DFT results

Experimentally, unstrained SiC (R3m) has a volume of 10.35 Å³/atom (diffraction). At the GGA-PBE level, B1 SiC (+3.6% axial strain in the [111] direction) shows a V/N of 8.6 Å³ per atom.